NaCaBO3 (C2/m)
functional: DFT (r2SCAN)
volume: 12.3 Å³/atom

NaSr2SbS4 (Cm)
functional: hybrid DFT (HSE06)
theoretical band gap: 1.98 eV

In5P3S2Br2 (Imm2)
functional: r²SCAN+rVV10
density-of-states mass of the electrons: 0.19 mₑ
electron mass in the lightest direction: 0.16 mₑ
electron mass in the heaviest direction: 0.26 mₑ
electrons' distance to the next band at their edge: 1.05 eV
density-of-states mass of the holes: 1.00 mₑ
hole mass in the lightest direction: 0.17 mₑ

ScCBr (C2/m)
functional: r²SCAN+rVV10
density: 4.10 g/cm³
energy above competing phases: 82 meV/atom
cohesive energy: 5.66 eV/atom
states at Fermi level: 0.26 per eV per atom

Li3BO3 (Pnma)
functional: a learned potential, on a structure that the potential relaxed and DFT didn't
volume by a learned potential, on a structure that it relaxed and DFT didn't: 9.17 Å³ per atom
formation energy by a learned potential, on a structure that it relaxed and DFT didn't: -2.504 eV per atom
energy above rivals by a learned potential, on a structure that it relaxed and DFT didn't: 35 meV per atom
expt.: Li3BO3 (P21/c): volume = 8.74 Å³/atom (diffraction)

SrTl7 (Fm-3m)
functional: DFT-PBEsol
net magnetic moment: 0.00 μB/atom

potassium hexafluoroarsenate (R3m)
functional: r²SCAN+rVV10
energy above competing phases: 40 meV/atom

LiMnIO6 (R3)
functional: r²SCAN+U
holes' least distance to the next band, among the states near their edge: 0.13 eV
hole mass in the lightest direction: 4.79 mₑ
hole mass in the heaviest direction: 6.76 mₑ
holes' distance to the next band at their edge: 0.28 eV

L12 TiCo3
functional: DFT-PBE
largest atomic moment: 1.12 μB
magnetisation: 0.67 T
size of the spin polarisation at Fermi level: 84 %
lead of parallel spins over the best other order: 16 meV per magnetic atom

MgInBr3 (Cmcm)
functional: r²SCAN+rVV10 with independent particles and HSE06's gap, at long wavelengths
long-wave birefringence by independent particles: 0.017
long-wave refractive index by independent particles: 2.11

TcIrB4 (P21/m)
functional: r²SCAN+rVV10
volume: 9.2 Å³/atom

Li2Al2SiS6 (Fdd2), wavelength: 1064
functional: at 1064 nm, r²SCAN carried to HSE06's gap by Miller's rule
phase-matched effective d at 1064 nm in the best direction: 1.18 pm/V
phase-matched d²/n³ at 1064 nm: 0.17 pm²/V²
powder's d at 1064 nm: 2.41 pm/V
largest d for like polarisations at 1064 nm: 4.24 pm/V

KMo3Se3 (P63/m), wavelength: 633, thickness: 10
functional: r²SCAN+rVV10
yellowness b*: -4
chroma C*: 4
share of sunlight that a flat surface absorbs: 64 %
transmittance of daylight through a film 10 nm thick: 37 %
width of the hyperbolic range of photon energy: 0.44 eV
contrast of the reflectance between polarisations at 633 nm: 12 points

demicheleite-(I) (BiSI) (Pnma)
functional: DFT (r2SCAN)
mean electron effective mass: 0.41 m_e

double perovskite Cs2AgAuCl6 (I4/mmm)
functional: DFT (r2SCAN)
holes' distance to the next band at their edge: 0.78 eV
greater of the two carriers' density-of-states masses: 3.55 mₑ

cesium dibromoiodide (R-3m)
functional: hybrid DFT (HSE06)
theoretical band gap: 2.79 eV